Simulation summary

| Crystal | Symmetry | System | Functional | Remark | Static dielectric constant | experimental value |
|---|---|---|---|---|---|---|
| HfZrO4 | P-4m2 | -0.8% biaxial strain in the (001) plane | DFT (PBEsol) | - | 44.6 | Hf0.5Zr0.5O2 (alloy, mixed orthorhombic/tetragonal): static permittivity 36 (298 K, 10 nm ALD film, oxygen-rich (10 s ozone dose), 1 kHz, zero bias, small-signal capacitance) |
| Zr$_{3}$HfO$_{8}$ | P$\bar{4}$2m | -3% (110) biaxial strain, out-of-plane dimension fixed | DFT (PBEsol) | - | 30.8 | - |
| lead zirconate titanate 50/50 | P4mm | - | DFT (PBE) | - | 153.1 | PbZr0.5Ti0.5O3 (tetragonal perovskite, mainly c-axis oriented, slight rhombohedral content, P4mm): static permittivity 250 (film, along c, 300 K, LCR meter) |
| AcBr3 | P63/m | - | DFT (PBEsol) | - | 8.5 | - |
| CdCl2 | Pnnm | - | DFT (PBEsol) | - | 11.7 | - |
| CoVSi | F$\bar{4}$3m | (001)-plane biaxial strain: +3% | DFT (PBEsol) | doubtful | 45.4 | - |
| magnesium monoxide | Fm$\bar{3}$m | uniaxial strain ε = -1.5% along [110] | DFT (PBE) | - | 10.4 | unstrained MgO (Fm-3m): static permittivity 10 (298 K) |
| anatase-type zirconium(IV) oxide | - | (001)-plane biaxial strain: +2% | DFT (PBEsol) | - | 17.9 | unstrained ZrO2 (phase not stated): static permittivity 25 (approximate value) |
| Cu$_{2}$SrO$_{2}$ | I4$_{1}$/amd | - | DFT (PBE) | - | 15.8 | - |
| zinc-blende GaN | F-43m | - | DFT (PBEsol) | - | 10.5 | static permittivity 9.3 (zincblende) |
| trilithium bismuthide | P6$_{3}$/mmc | uniaxial strain ε = +2.4% along [11$\bar{2}$0] | DFT (PBEsol) | doubtful | 14.5 | - |
| 4H-zinc monoselenide | P6$_{3}$mc | - | DFT (PBE) | doubtful | 10.6 | ZnSe (zincblende, F-43m): static permittivity 9.2 |
| ZnCd$_{3}$S$_{4}$ | P$\bar{4}$3m | (001)-plane biaxial strain: +1% | DFT (PBEsol) | doubtful | 9.8 | - |
| Se | P3121 | +2% uniaxial strain along [11-20] | PBE+D3(BJ) | doubtful | 24.3 | unstrained Se (hexagonal, P3121): static permittivity 8.5 (300 K) |
| rock salt rubidium iodide | Fm$\bar{3}$m | - | RPBE | - | 6.8 | static permittivity 5 (NaCl type) |
| Al$_{3}$P$_{2}$As | Imm2 | - | DFT (LDA) | - | 10.8 | - |